When C$_2$H$_4$S$_2$ (Pna2$_1$, #33) ([010], [100] shear strain component = +0.75%) is calculated with r2SCAN+D3(BJ) (remark: doubtful: the cell may not be fully relaxed), the computed minimum direct energy gap is 2.352 eV.
Experiment gives BaAlBO3F2 (P-62c) at ambient pressure an optical gap of 7.52 eV (UV absorption edge). When BaAlBO3F2 (P63/m) (at 8 GPa) is calculated with AM05, the computed minimum direct energy gap is 7.063 eV.
When CdHg$_2$Zn$_2$S$_5$ (cadmium mercury zinc sulfide) (R3m, #160) (same cell size and shape as CdHg$_2$Zn$_2$Se$_5$) is calculated with DFT-r2SCAN, the computed minimum direct energy gap is 0.445 eV.
When MoWN4 (P-6m2) (+3% biaxial strain in the (11-20) plane) is calculated with DFT-HSE06, the computed minimum direct energy gap is 1.454 eV, the harmonic mean of the directional hole effective masses is 0.379 m_e, the E(ε) − E(0) is 45.80 meV/atom and the half-trace of the in-plane stress tensor (compression negative) is 25.50 GPa.
Experiment gives BaSnO3 (cubic perovskite, Pm-3m) a smallest direct gap of 3.1 eV (single crystal, optical transmission). We ran DFT-HSE06 on BaSnO$_3$ (barium tin oxide) (R$\bar{3}$, #148) and found that its computed minimum direct energy gap is 4.903 eV.
We ran B3PW91 on ordered CuI$_{0.75}$Cl$_{0.25}$ (P$\bar{4}$3m, #215) (remark: doubtful: differences from other cells or methods may come from unequal k-meshes, smearings or other settings) and found that its computed minimum direct energy gap is 2.578 eV.
When HfZr$_2$S$_6$ (hafnium zirconium sulfide) (P$\bar{3}$1m, #162) is calculated with GW (G0W0@r2SCAN), the computed minimum direct energy gap is 2.582 eV.
We ran DFT-HSE06 on GeBi4Se7 (P-3m1) and found that its computed minimum direct energy gap is 0.853 eV.